Formula & Symmetry & System & Functional & Calculated band gap [eV] & experiment \\
\hline
MoCo2Pt & I-4m2 & (100) surface, 3.7 Å film & DFT (r2SCAN) & 0.00 & - \\
Ta$_2$BSe$_2$ & R-3m & - & HSE06+D3(BJ) & 0.00 & - \\
(11-20)-oriented cadmium sulfide surface & R3m & 4.1 Å thick layer & HSE12s & 3.32 & bulk CdS (P63mc): band gap = 2.42 eV \\
Sc$_2$NiAl & - & slab model of the (110) surface, around 9 angstroms thick, outermost aluminum swapped out for gallium & hybrid DFT (HSE06) & 0.00 & - \\
(1 0 1)-oriented VMo$_4$Si$_3$ surface & I4/mcm & 10.7 Å thick layer & r2SCAN+SOC & 0.00 & - \\
(11-20)-oriented Sc$_2$TeS surface & R3m & 7.5 Å thick layer & r2SCAN+rVV10 & 0.00 & - \\
InSbO2 & R-3m & - & HSEsol & 0.00 & - \\
Ba$_3$Mg$_2$Zn & P4/mmm & - & hybrid DFT (HSE06) & 0.00 & - \\